First-principles data

With PET-OMat-S (machine-learned potential), we obtain for Pt3Pd3Si2Ge [P-6] a volume of 15 Å³ per atom. When Rb3Au3Sb2 (R-3m) is measured, the volume is 32.49 Å³/atom (diffraction). With DFT-PBEsol, we obtain for Rb3Au3Sb2 [R-3m] a volume of 32 Å³ per atom.